* 4H-GeC, -4.5% uniaxial strain along [0001]: evGW@r²SCAN calculated band gap Eg 2.64 eV
* orthorhombic SrSn₃Ti₄O₁₂ in Amm2, -1.5% uniaxial strain along [010], other dimensions held: M06-SX calculated band gap Eg 2.77 eV
* monoclinic AgCNS, -0.5% biaxial strain in the (100) plane: HSE calculated band gap Eg 3.51 eV; vs observed: AgCNS (C2/c): band gap 3.4 eV (powder, nanostructure, diffuse reflectance)
* triclinic Cd₃GeO₄ in P1, on the lattice of Hg3GeO4: HSE calculated band gap Eg 2.17 eV
* trigonal In₂Al₄P₅Sb in P3m1, +0.5% biaxial strain in the (10-10) plane: r²SCAN calculated band gap Eg 0.56 eV
* monoclinic K₄CdZnSn₂ in C2/m, C2/m order with 100% unlike pairs: HSE calculated band gap Eg 0.46 eV
* tetragonal MnRh₅Ni₂ in I4/mmm: v2-sregTM (remark: doubtful) calculated band gap Eg 0.00 eV
* orthorhombic Sn₄CSi₃ in Amm2, +0.5% biaxial strain in the (001) plane: GGA-PBEsol calculated band gap Eg 0.00 eV
* monoclinic CrInTe₄ in P2/m, -3% uniaxial strain along [010]: M06-SX calculated band gap Eg 0.00 eV
* rhombohedral ZrIrNiSn in R3m, +1.2% uniaxial strain along [11-20]: LDA (VWN) calculated band gap Eg 0.00 eV
* orthorhombic Ba₂HfOS₃ in Immm, +1% biaxial strain in the (001) plane, other dimensions held: GW (G0W0@r²SCAN) calculated band gap Eg 3.14 eV
* K4NiPdS4 in C2/m: GW (G0W0@r²SCAN) calculated band gap Eg 2.04 eV